First-principles data

vanadium dichloride (VCl2) [C2/m, #12], under +1.5% shear between [010] and [001] by HISS => net magnetic moment μ 0.0 μ_B/atom
NbAu2 [P6/mmm], at 12 GPa by HSE06 hybrid DFT => volume per atom 16 Å³/atom [measured: NbAu2 (P6/mmm) at ambient pressure: volume 16.69 Å³/atom (diffraction)]
L12 NbRu3 [Pm-3m], -2.4% biaxial strain in the (111) plane by DFT-LDA (remark: without LO-TO splitting) => highest Γ-point phonon frequency 248 cm-1
BiIn2S6Sb [Pmn21, #31] by r2SCAN meta-GGA => theoretical E_g (direct) 1.902 eV
HfTaSi2 [P4/mmm], on the lattice of HfTaAl2 by DFT (PBEsol) (remark: doubtful) => average Fermi velocity 4.991 10⁵ m/s
Mo3Ta2Ti [Cmm2, #35] by SevenNet-l3i5 (machine-learned potential) => lowest ω_opt(Γ) (< 0 if imaginary) 39.60 cm-1
CTaV [P21/m, #11] by SevenNet-0 (machine-learned potential) (remark: without LO-TO splitting) => highest Γ-point phonon frequency 611 cm-1
AsAuPb [P3m1, #156] by RPA@r2SCAN => heat of formation 0.0 eV atom⁻¹
AsCaMg2P [P3m1, #156] by DFT-LDA => theoretical energy band gap 1.2 eV
bismuth fluoride (BiF3) [Cmcm, #63] by DD-RSH-CAM+SOC => theoretical energy band gap 7.3 eV
Nb5V [Cmmm, #65], external pressure of 7.5 GPa by r2SCAN meta-GGA => volume per atom 17 Å³/atom
Nb3S8W [C2/m, #12] by rVV10 => bulk modulus B_0 49 GPa